First-principles data

1. CaMnAu2 in Fm-3m: DFT (r2SCAN) atomic volume 20.0 Å3/atom
2. tetragonal ordered In0.5Ga0.5Te in I4/mcm: PET-MAD-S 1.6 (machine-learned potential) atomic volume 30.8 Å3/atom
3. C17Fe5PdO16 in P-1: PET-OMat-S+D3(BJ) (machine-learned potential) atomic volume 15.1 Å3/atom
4. trigonal MgHg5SeTe5 in P3m1, uniaxial [1-100] strain of -2.25%: LAK atomic volume 35.8 Å3/atom
5. Sb4Te3 in R-3m: DFT (r2SCAN) atomic volume 33.3 Å3/atom
6. C14H6Mn2O6 in P-1, at 3 GPa: PET-OMAD-S+D3(BJ) (machine-learned potential) atomic volume 9.8 Å3/atom [observed: C14H6Mn2O6 (P-1) at ambient pressure: volume = 12.14 Å³/atom (150 K, diffraction)]
7. orthorhombic Sr2Cu2CdGe3 in Amm2: optB88-vdW atomic volume 22.9 Å3/atom
8. orthorhombic Sr3PtAl2InPb2 in Amm2: DFT-PBEsol atomic volume 26.0 Å3/atom
9. monoclinic AuPF6 in C2/c: DFT (r2SCAN) (remark: doubtful: it relaxed to a cell whose proportions differ from the given one's by over 8%) atomic volume 13.6 Å3/atom
10. rhombohedral SrPdCuZn in R3m: DFT-PBEsol atomic volume 20.8 Å3/atom
11. TaNb3As2P2 in Cm, +2.25% biaxial strain in the (001) plane: DFT (r2SCAN) atomic volume 17.1 Å3/atom
12. orthorhombic TaCoNiAl5 in Pmm2: DFT (r2SCAN) atomic volume 13.8 Å3/atom
13. BaAl2ZrO6 in P21/c: rigid-ion Morse (force field) atomic volume 13.3 Å3/atom
14. orthorhombic NbW in Amm2, uniaxial [001] strain of +1.6%: DFT-PBEsol atomic volume 16.5 Å3/atom
15. tetragonal V3Cr2 in I4/mmm: SevenNet-l3i5 (machine-learned potential) atomic volume 12.5 Å3/atom
16. monoclinic Sn2TiTe2Se4 in C2/m, biaxially strained by -1% in the (001) plane: rev-vdW-DF2 atomic volume 26.6 Å3/atom